Within PBEsol, Al2SSe2 (I41md, no. 109) (-3.6% uniaxial strain along [110]) is found to have a reciprocal of the direction-averaged inverse hole effective mass of 0.557 mₑ, an energy relative to the unstrained structure of 0.826 meV atom⁻¹ and a uniaxial normal stress (compression negative) of -0.261 GPa.
C14H18Br2At2N2 (P-1, no. 2) (-1.5% uniaxial strain along [100]) was studied in B1WC, where its calculated min. direct gap equals 3.458 eV.
Within MS1, MnScS3 (Pnma, no. 62) (remark: doubtful: it includes the strain energy of another functional's geometry) is found to have a ΔE_f of -1.3 eV per atom.
NbCo4Ge6 (I-42m) was studied in PET-OMat-S (machine-learned potential), where its V/N equals 15 A^3/atom.
K2RbCsCl4 (P2/m, no. 10) was studied in SCAN+rVV10, where its electron band mass equals 0.43 mₑ.
Experimentally, TiNiO3 (R-3) at ambient pressure has a saturation moment per atom of 0.446 μB (in a saturating field, 1.5 K, pulsed-field magnetisation). ilmenite-type TiNiO3 (at 12 GPa) was studied in r²SCAN, where its net magnetization equals 0.4 μB per atom.
MnTi7B8 (Cm, no. 8) was studied in PET-OMat-S (machine-learned potential), where its V/N equals 10 A^3/atom.
Within HSE06, VFeSc2O6 (R3, no. 146) (-2.4% biaxial strain in the (0001) plane, other dimensions held) is found to have a maximum site-projected spin moment of 4.111 μ_B, an energy relative to the unstrained structure of 21.35 meV atom⁻¹ and a mean in-plane stress σ_∥ (positive = tensile) of -13.80 GPa.
Within r²SCAN, CoKBr3 (P63/mmc, no. 194) (spins ferromagnetic) is found to have a maximum site-projected spin moment of 2.575 μ_B.
Sr6AsP2At3 (C2/c, no. 15) was studied in r²SCAN, where its ΔE_f equals -1.7 eV per atom.
Within LDA, V4C3 (R-3m, no. 166) is found to have a density of states within about 0.2 eV of the Fermi energy of 0.491 states/eV per atom.
ZnMg3CsSbAs2 (Pmm2, no. 25) was studied in TPSS, where its reciprocal of the direction-averaged inverse hole effective mass equals 0.322 mₑ.
Within HSE06, Al4SnGeTe2 (I-4) (+2.4% uniaxial strain along [110], other dimensions held) is found to have a calculated min. direct gap of 1.383 eV, a reciprocal of the direction-averaged inverse hole effective mass of 0.218 mₑ, an energy relative to the unstrained structure of 4.712 meV atom⁻¹ and a uniaxial normal stress (compression negative) of 2.139 GPa.
Y4Hf2As5P (Cm) (+2.4% uniaxial strain along [010], other dimensions held) was studied in r²SCAN, where its density of states within about 0.4 eV of the Fermi energy equals 0.272 states/eV per atom, its energy relative to the unstrained structure equals 7.033 meV atom⁻¹ and its uniaxial normal stress (compression negative) equals 4.150 GPa.
Within HSE06, Sc3In2BN6 (Pm, no. 6) is found to have a calculated energy gap of 2.3 eV.
Within PBEsol, AgTeO3 (P21/m, no. 11) is found to have a K_0 of 79 GPa.